Within GW (G₀W₀@HSE06), SnSi7 (space group Cm) (+1.6% biaxial strain in the (001) plane) is found to have a calculated Eg^dir of 1.195 eV.
Within HSE06, BiAuOSe (space group #67) is found to have a calculated Eg^dir of 0.901 eV.
LaInTe2 (space group #160) (ε_[11-20] = -1%, uniaxial) was studied in SCAN0, where its calculated Eg^dir equals 2.790 eV.
SrSc2TiO6 (space group #164) was studied in HSE06, where its calculated Eg^dir equals 3.469 eV.
Within HSE06, La4S2TeSeH4 (space group C2/m) (+1.5% biaxial strain in the (010) plane, other dimensions held) is found to have a calculated Eg^dir of 2.834 eV.
Within DSH, GaAlBP3 (space group #156) (+1.5% biaxial strain in (0001), no Poisson relaxation) is found to have a calculated Eg^dir of 1.750 eV.
beta-magnesium arsenide (space group #164) was studied in B3PW91, where its calculated Eg^dir equals 2.081 eV. When Mg3As2 (cubic, Ia-3) is measured, the band gap is 2.6 eV.
TiSiC2 (space group #160) was studied in sX-LDA, where its calculated Eg^dir equals 1.943 eV.
Within DD-r2SCANH, C2F6S (space group #11) (at 2 GPa) is found to have a calculated Eg^dir of 9.715 eV.
Within HSE06, Cd3STe2 (space group #5) (at the lattice parameters of Hg3STe2) (remark: doubtful: this method may have relaxed the cell to another structure than the given one) is found to have a calculated Eg^dir of 0.940 eV.
Within DD-r2SCANH, ScAl2N3 (space group #36) is found to have a calculated Eg^dir of 4.948 eV.
Within WC, RbKSeS (space group P3m1) is found to have a calculated Eg^dir of 1.359 eV.
Within HSE06, In3Al2P3Sb2 (space group #160) (at the lattice parameters of In3Al2P3As2) is found to have a calculated Eg^dir of 0.469 eV.
InAlS2 (space group #8) was studied in evGW0@r2SCAN, where its calculated Eg^dir equals 2.065 eV.
Within HSE06, InGaPAs (space group R3m) (-3% biaxial strain in the (0001) plane) is found to have a calculated Eg^dir of 0.863 eV, a strain energy of 21.86 meV per atom and an average in-plane stress (σxx + σyy)/2 (tensile > 0) of -5.010 GPa.
Within r2SCAN, calcium ferrite-type strontium indate (ε_[001] = +2.4%, uniaxial) is found to have a calculated Eg^dir of 2.571 eV. In the lab, unstrained SrIn2O4 (tunnel structure, Pnma) shows a band gap of 3.6 eV.
ZnAlBO4 (space group #82) (-1.6% equibiaxial strain in (001)) was studied in LDA, where its calculated Eg^dir equals 4.634 eV.
HgGaBr4 (space group #2) (at 6 GPa) was studied in vdW-DF2, where its calculated Eg^dir equals 2.299 eV.
Within HISS+SOC, chalcopyrite ZnSnP2 (space group I-42d) (-1.5% uniaxial strain along [110]) is found to have a calculated Eg^dir of 2.012 eV. Experiment gives unstrained ZnSnP2 (I-42d) a band gap of 1.45 eV (298 K).
Within HSE06, Ga3In2As4Sb (space group #8) is found to have a calculated Eg^dir of 0.613 eV.
GeCO2Cl (space group C2/m) (on the lattice of PbCO2Cl) was studied in PBEsol, where its calculated Eg^dir equals 2.458 eV.
Within GW (G₀W₀@r2SCAN), Ge2ClF5 (space group #107) is found to have a calculated Eg^dir of 6.302 eV.
Ge2As2Te5 (space group #164) was studied in HSE06, where its calculated Eg^dir equals 0.610 eV.
Within vdW-DF-cx, MgO (space group Fm-3m) (+3.6% biaxial strain in the (110) plane) is found to have a calculated Eg^dir of 3.744 eV. As measured, unstrained MgO (Fm-3m) has a band gap of 7.8 eV.
Sr2PbO4 (strontium orthoplumbate) (space group #11) (at the lattice parameters of Sr2GeO4) was studied in PBEsol, where its calculated Eg^dir equals 1.765 eV. Experiment gives Sr2PbO4 (Pbam) an optical gap of 1.75 eV (roughly, at room temperature, by diffuse reflectance, on a powder).
Within DD-RSH-CAM, LaBr2I (space group #166) is found to have a calculated Eg^dir of 4.074 eV.
CuSc4AlTe8 (space group P-42m) (on the lattice of CuIn4AlTe8) was studied in mTASK, where its calculated Eg^dir equals 1.779 eV.
MgZn2O3 (space group #156) (+4.5% biaxial strain in (0001), no Poisson relaxation) was studied in HSE06, where its calculated Eg^dir equals 2.746 eV. In experiments on MgZn2O3 (alloy, P63mc), the band gap is 3.99 eV (film, optical transmission).
Within LDA, BaCu2O2 (space group #141) (at 6 GPa) is found to have a calculated Eg^dir of 1.379 eV.
Within HSE06, Cs3RbAu2As2 (space group Pm) is found to have a calculated Eg^dir of 1.500 eV.
Sr5Se4Te (space group Immm) (+1.2% uniaxial strain along [001]) was studied in HSE06, where its calculated Eg^dir equals 2.920 eV.
LiIBr2 (space group #194) (+2% [1-100] uniaxial strain, lateral dimensions fixed) was studied in HSE06, where its calculated Eg^dir equals 1.800 eV.